Compound & Symmetry & System & Method & Remark & Result & experiment \\
\hline
InGaCr$_{4}$C$_{2}$ & P-6m2, #187 & - & PET-OMat-S (machine-learned potential) & - & c$_{44}$ 99.55 GPa; Poisson's ratio (Voigt–Reuss–Hill average) 0.232; aggregate compressional wave velocity V$_{P}$ 6.015 km/s; isotropic aggregate V$_{S}$ 3.552 km/s; elastic Debye temperature θ$_{D}$ 511.9 K & - \\
SnSi$_{5}$C$_{6}$ & Cm, #8 & - & r²SCAN & - & conduction-band effective mass 0.30 m₀ & - \\
Al$_{2}$PAs & P-4m2, #115 & - & GGA-PBE & - & frequency of the lowest Γ-point optical mode (negative values denote imaginary frequencies) 120.9 1/cm; relative permittivity ε$_{r}$ (electronic contribution, averaged over directions) 8.798; static refractive index n(0) averaged over directions 2.966 & - \\
Zn$_{5}$MgO$_{6}$ & Cm, #8 & -3% uniaxial strain along [100], other dimensions held & GGA-PBEsol & - & reciprocal of the direction-averaged inverse hole effective mass 0.588 m₀; E$_{strained}$ − E$_{unstrained}$ 6.929 meV per atom; uniaxial stress σ (positive in tension) -5.943 GPa & - \\
Dy4La3Fe16 & I-42m & - & GGA-PBE & - & volume per atom 17.0 Å³/atom & - \\
IrRu3 & Pm-3m & - & PW91 & - & density of states N(E) averaged over approximately E$_{F}$ ± 0.2 eV 0.917 states/eV per atom; average Fermi velocity 6.705 10⁵ m/s & - \\
SnMgSiO$_{5}$ & Amm2, #38 & - & GGA-PBE & - & volume per atom 11.5 Å³/atom & - \\
SnHfPb$_{2}$O$_{6}$ & P4mm, #99 & - & RPBE & - & conduction-band effective mass 0.36 m₀ & - \\
Pt$_{2}$GeSi & P2$_{1}$/m, #11 & - & GGA-PBE & - & shortest Pt–neighbor distance in the first coordination shell 2.418 angstrom; largest Pt–ligand distance in the first coordination shell 3.163 angstrom & - \\
AlHfC$_{2}$ & P4/mmm, #123 & - & GGA-PBEsol & - & volume per atom 11.3 Å³/atom & - \\
SnCs$_{4}$PI$_{3}$ & P-6m2, #187 & +1.5% uniaxial strain along [0001] & GGA-PBE & doubtful & E$_{strained}$ − E$_{unstrained}$ 1.782 meV per atom & - \\
HfO2 & Pca21 & - & GGA-PBEsol & - & polycrystalline shear modulus in the Voigt-Reuss-Hill approximation 118.9 GPa; Young's modulus (Voigt–Reuss–Hill average) 304.3 GPa; energy difference ΔE with respect to the P21/c phase 21.43 meV per atom & HfO2 (P21/c): shear modulus = 109.2 GPa (powder, sonic resonance at room temperature); HfO2 (monoclinic, P21/c): Young's modulus = 240 GPa (298 K) \\
Al$_{6}$PAs$_{4}$Sb & R3, #146 & - & HSE & - & theoretical VBM–CBM gap 2.23 eV & - \\
NbLuO$_{4}$ & P2$_{1}$, #4 & - & SevenNet-l3i5 (machine-learned potential) & without LO-TO splitting & maximum zone-center phonon frequency (no LO-TO splitting) 742 1/cm & - \\
PbAg$_{2}$SiS$_{4}$ & C2/m, #12 & - & GGA-PBE & - & mean distance d$_{avg}$ of the 6 nearest atoms from the Si site 2.407 angstrom & - \\
B2 AgMg & Pm-3m, #221 & +1.5% biaxial strain in the (111) plane & vdW-DF-C09 & - & volume per atom 18.2 Å³/atom & unstrained AgMg (Pm-3m): volume = 18.00 Å³/atom (diffraction) \\
Hg$_{2}$SeTe & R3m, #160 & - & PET-OMat-S (machine-learned potential) & - & c$_{44}$ 12.42 GPa; Poisson's ratio (Voigt–Reuss–Hill average) 0.329; aggregate compressional wave velocity V$_{P}$ 2.722 km/s; isotropic aggregate V$_{S}$ 1.376 km/s; elastic Debye temperature θ$_{D}$ 141.9 K & - \\
AlCu$_{2}$Ag & F-43m, #216 & - & LDA & - & volume per atom 13.2 Å³/atom & - \\
tetragonal TiPbO$_{3}$ & - & +0.8% uniaxial strain along [110] & r²SCAN & without LO-TO splitting & maximum zone-center phonon frequency (no LO-TO splitting) 693 1/cm & unstrained TiPbO3 (tetragonal perovskite, P4mm): highest zone-centre phonon = 626.8 cm⁻¹ (ceramic, 300 K, unpolarised Raman) \\
Sn$_{4}$Fe$_{3}$Ru & R3, #146 & - & LDA & - & total magnetic moment per atom 0.52 μ_B/atom & - \\
body-centered cubic Na & - & - & PBE+D4 & - & c$_{44}$ 6.21 GPa; Poisson's ratio (Voigt–Reuss–Hill average) 0.347 & C44 = 4.2 GPa (300 K), Poisson's ratio = 0.342 (bcc) \\
GaIn$_{4}$P$_{3}$Sb$_{2}$ & R3m, #160 & -1.5% biaxial strain in the (11-20) plane & WC & - & E$_{strained}$ − E$_{unstrained}$ 3.917 meV per atom; ⟨σ$_{∥}$⟩ (tension positive) -1.510 GPa & - \\
Zn$_{8}$S$_{7}$Se & P3m1, #156 & +1.5% biaxial strain in the (0001) plane & GGA-PBE & - & volume per atom 21.0 Å³/atom & - \\
NaHSn$_{2}$O$_{5}$ & Cm, #8 & on the lattice of NaHZr2O5 & HSEsol & - & theoretical VBM–CBM gap 1.44 eV & - \\